PET-MAD-S 1.6 (machine-learned potential) predicts that Sn5SSe4 (C2/m) has a lowest zone-center optical phonon frequency (negative if imaginary) of -45.12 cm⁻¹.
PET-OMAD-S (machine-learned potential) gives trigonal ordered In0.5Al2.5As2Bi (P3m1) a lowest zone-center optical phonon frequency (negative if imaginary) of 20.59 cm⁻¹.
vdW-DF gives tetragonal PtRh (I4_1/amd) a lowest zone-center optical phonon frequency (negative if imaginary) of 104.5 cm⁻¹.
r2SCAN gives trigonal Bi2CaMg2 (P-3m1) (-1.5% (0001) biaxial strain) a lowest zone-center optical phonon frequency (negative if imaginary) of 60.59 cm⁻¹, an average lattice thermal conductivity at 300 K of 5.183 W m⁻¹ K⁻¹, a phonon thermal conductivity κph in the plane normal to c at 300 K of 5.104 W m⁻¹ K⁻¹, a c-axis component of the lattice thermal conductivity tensor at 300 K of 5.343 W m⁻¹ K⁻¹ and an average lattice thermal conductivity of the isotopically pure crystal at 300 K of 5.212 W m⁻¹ K⁻¹. Measurements on unstrained Bi2CaMg2 (P-3m1) find a thermal conductivity of 2.91 W/(m K) (polycrystal, 295 K, less the electrons' part, measured total less Wiedemann-Franz electronic part).
MACE-MPA-0 (machine-learned potential) gives tetragonal BaMn2Sn2 (I4/mmm) (strained +1.5% in shear between [100] and [001]) a lowest zone-center optical phonon frequency (negative if imaginary) of 29.59 cm⁻¹.
HSE06 gives rhombohedral Cr3Hf2Mn (R-3m) (under uniaxial strain of +3.6% in the [11-20] direction, other dimensions fixed) a lowest zone-center optical phonon frequency (negative if imaginary) of 149.6 cm⁻¹.
PBEsol gives wurtzite CdS (uniaxial [1-100] strain of -2.25%) a lowest zone-center optical phonon frequency (negative if imaginary) of 40.55 cm⁻¹.
PBEsol gives wurtzite AsB (P6_3mc) (pressurized to 12 GPa) a lowest zone-center optical phonon frequency (negative if imaginary) of 126.1 cm⁻¹, an average ε∞ of 9.496, an average lattice thermal conductivity at 300 K of 987.0 W m⁻¹ K⁻¹, a phonon thermal conductivity κph in the plane normal to c at 300 K of 1045 W m⁻¹ K⁻¹, a c-axis component of the lattice thermal conductivity tensor at 300 K of 871.0 W m⁻¹ K⁻¹ and an average lattice thermal conductivity of the isotopically pure crystal at 300 K of 1107 W m⁻¹ K⁻¹. Experimentally, AsB (zincblende, F-43m) at ambient pressure has a thermal conductivity of 1200 W/(m K) (single crystal, two-step CVT growth) and a thermal conductivity of 11.4 W/(cm K), or 1140 W/(m K).
PBEsol gives rhombohedral BaBrO6RbSr (R3m) (cell parameters taken from RbBaSrO6I) a lowest zone-center optical phonon frequency (negative if imaginary) of 28.41 cm⁻¹.
r2SCAN predicts that hexagonal CuInZr (P6_3mc) has a lowest zone-center optical phonon frequency (negative if imaginary) of 104.9 cm⁻¹.
r2SCAN predicts that cubic S2Ti (-2.25% (110) biaxial strain) (remark: doubtful: differences from other cells or methods may come from unequal k-meshes, smearings or other settings) has a lowest zone-center optical phonon frequency (negative if imaginary) of -52.50 cm⁻¹.
PBEsol gives Sr2Sc2O5 (P4/mmm) (on the lattice of Ba2Sc2O5) a lowest zone-center optical phonon frequency (negative if imaginary) of -86.98 cm⁻¹, an average ε∞ of 4.271, an orientationally averaged refractive index in the long-wavelength limit of 2.067 and an extraordinary minus ordinary refractive index of -0.060.